Within GGA-PBEsol, the titanium chromium arsenide TiCrAs$_{2}$ (Pmc2$_{1}$) is found to have a cell volume per atom of 16 Å^3/atom.
δ′-NTi$_{2}$ (uniaxially strained by +2.4% along [001]) was studied in WC, where its cell volume per atom equals 13 Å^3/atom. When unstrained NTi2 (I41/amd) is measured, the volume is 12.58 Å³/atom (diffraction).
Within PET-OMat-S (machine-learned potential), Fe2Mn3Pt (P-3m1) is found to have a cell volume per atom of 12 Å^3/atom.
the sodium indium chloride NaIn$_{2}$Cl$_{3}$ (Immm) was studied in r²SCAN, where its cell volume per atom equals 29 Å^3/atom.
Within PET-OMat-S (machine-learned potential), intermetallic Mn$_{2}$Co$_{2}$Al$_{7}$ (C2/m) is found to have a cell volume per atom of 14 Å^3/atom.
Within r²SCAN, C$_{2}$GaInLa$_{2}$O$_{2}$ (P3m1) is found to have a cell volume per atom of 17 Å^3/atom.
CdMgSTe (I$\bar{4}$m2) (at p = 2 GPa) was studied in PET-OMat-S (machine-learned potential), where its cell volume per atom equals 23 Å^3/atom.
intermetallic Co$_{2}$Pt$_{2}$Ni$_{3}$Al$_{7}$ (P4/mmm) was studied in r²SCAN, where its cell volume per atom equals 12 Å^3/atom.